Computed values

RbFeSBr2 (Cmcm, no. 63) was studied in r2SCAN+rVV10, where its calculated least direct gap equals 1.71 eV.

RbFeO2 (Ima2, no. 46) was studied in r2SCAN+U, where its calculated least direct gap equals 3.74 eV.

In experiments on MgSiN2 (Pna21), the smallest direct gap is 6.35 eV (film, optical transmittance) and the density is 3140 kg/m³ (ceramic, 300 K). MgSiN2 (R-3m) was studied in hybrid DFT (HSE06), where its calculated least direct gap equals 6.82 eV, its density equals 4.01 g/cm³ and its energy above competing phases equals 272 meV/atom.

KI3 (Pnma, no. 62) was studied in hybrid DFT (HSE06), where its calculated least direct gap equals 2.61 eV.

Ni3Zr4S8 (P3m1) was studied in hybrid DFT (HSE06), where its calculated least direct gap equals 1.08 eV.

Ba3In2O5Cl2 (I4/mmm) was studied in r2SCANh, where its calculated least direct gap equals 3.83 eV, its density equals 5.83 g/cm³ and its energy above competing phases equals -5 meV/atom.

Ba2O(O2) (P4/mmm, no. 123) was studied in hybrid DFT (HSE06), where its calculated least direct gap equals 2.72 eV.

Within r2SCANh, Cs2TeO3 (P-3) is found to have a calculated least direct gap of 4.76 eV, a density of 4.61 g/cm³ and an energy above competing phases of -117 meV/atom.

Within hybrid DFT (HSE06), Sr2TiGeN4 (P4mm, no. 99) is found to have a calculated least direct gap of 1.59 eV, a density of 5.16 g/cm³ and an energy above competing phases of 153 meV/atom.

Within hybrid DFT (HSE06), Rb2SbCl6 (P4/mmm) is found to have a calculated least direct gap of 0.56 eV.

LuTiO3 (R32) was studied in DFT (r2SCAN), where its calculated least direct gap equals 0.54 eV.

Sb7AsO12 (R3m, no. 160) was studied in hybrid DFT (HSE06), where its calculated least direct gap equals 4.46 eV and its calculated band gap with spin-orbit coupling equals 4.25 eV.